Crystal, Space group, Case, Method, Remark, Result, lab value
Sr2PbO4-type Cd2SnO4, -, -, vdW-DF-cx, -, calculated electronic band gap 0.52 eV, -
Fe2Ge3, #116, -, B3LYP, -, average volume per atom 15.5 Å^3/atom, -
calcite CaCO3, -, -, "PBEsol, at 300 K with vibrations, on the crystal relaxed again in that", -, average volume per atom 12.3 Å^3/atom, volume = 12.27 Å³/atom (diffraction)
B31 RhGe, -, -, optB86b-vdW, -, E_form -0.54 eV per atom, formation enthalpy = -110 kJ/mol (by direct synthesis calorimetry)
tetragonal BiOI, -, -, PBE+D3, without LO-TO splitting, top zone-centre optical mode 428 cm⁻¹, -
scheelite-type SrMoO4, I41/a, -, revPBE, -, E_form -2.45 eV per atom, formation enthalpy = -2.67 eV/atom (298 K)
witherite (BaCO3), -, -, LAK, -, lattice parameter a 6.450 Å; length of lattice vector b 5.358 Å; lattice parameter c 8.977 Å, "a = 6.434, b = 5.315, c = 8.904 Å (diffraction, on the paper's own axes)"
β-Ag2Te, -, -, hybrid DFT (HSE06), -, lattice parameter a 8.056 Å; length of lattice vector b 4.508 Å; lattice parameter c 9.065 Å; angle between the a and c axes 121.75 °, "a = 8.162, b = 4.467, c = 8.973 Å (monoclinic beta phase, P21/c setting, on the paper's own axes)"
luberoite (Pt5Se4), -, -, revPBE, -, average volume per atom 19.5 Å^3/atom, volume = 18.35 Å³/atom (diffraction)
infinite-layer LaNiO2, -, -, HSEsol, -, isotropic shear modulus 78.2 GPa; Young's modulus (isotropic average) 203 GPa; isotropic transverse contraction ratio 0.301; C11 354 GPa; C12 149 GPa; C13 68.0 GPa, -
PbVO2(SeO3)F, #61, on the r2SCAN structure, HISS, -, calculated smallest direct gap 4.55 eV, -
C14 ZrAl2, P63/mmc, -, "PET-MAD (a learned potential that was trained on r2SCAN), at its own relaxed structure and not DFT's", -, E_form -0.62 eV per atom, "formation enthalpy = -169 kJ/mol (give or take 0.023, at 298 K, by solution calorimetry)"
ZnMoO4, #2, -, B3LYP, -, calculated electronic band gap 5.55 eV, "optical gap = 3.96 eV (roughly, as the cut-off of a 2 mm thickness, at an unstated temperature, by optical transmission, on a single crystal)"
CaBi2, #63, -, PBE+D3, -, lattice parameter a 4.703 Å; length of lattice vector b 16.764 Å; lattice parameter c 4.529 Å, "a = 4.697, b = 17.069, c = 4.613 Å (diffraction, on the paper's own axes)"
chalcopyrite CuGaSe2, -, -, BLYP, -, bulk modulus K 49 GPa, bulk modulus = 71 GPa (chalcopyrite)
Na2O2, #189, -, DFT (r2SCAN), -, cohesive energy 3.16 eV per atom, -
SrFe2As2, #139, -, BEEF-vdW, "the same as without the splitting, since it is a metal in BEEF-vdW", highest vibrational frequency at Γ including longitudinal-transverse optical splitting 260 cm⁻¹, -
AlB2-type VB2, #191, -, PBE0, -, C33 585 GPa; C44 252 GPa; C66 314 GPa, -
FeCr2O4, Fd-3m, -, MS2, -, C33 250 GPa; C44 76.5 GPa; C66 76.5 GPa, "C44 = 116.7 GPa (chromite, single crystal, 298 K)"
1T-TiS2, -, -, r2SCANh, -, average volume per atom 20.3 Å^3/atom, volume = 19.14 Å³/atom (diffraction)
D03 Mn3Si, -, -, B3LYP, -, Mn spin moment 3.99 μB, "ordered moment = 1.72 μB (for Mn, the larger of two Mn sites' moments, at a low temperature, by neutron diffraction, on a single crystal)"
YB4, #127, -, revPBE, -, lattice parameter a 7.138 Å; lattice parameter c 4.042 Å, "a = 7.111 Å (UB4 type, single crystal, 298 K)"
BaFe2Se3, #62, -, PBE+D3, in its own antiferromagnetic order, total magnetic moment per atom 0.00 μ_B/atom, -
Zr5Sn3, #193, -, DFT (r2SCAN), -, E_form -0.63 eV per atom, formation enthalpy = -569.6 kJ/mol (direct synthesis calorimetry)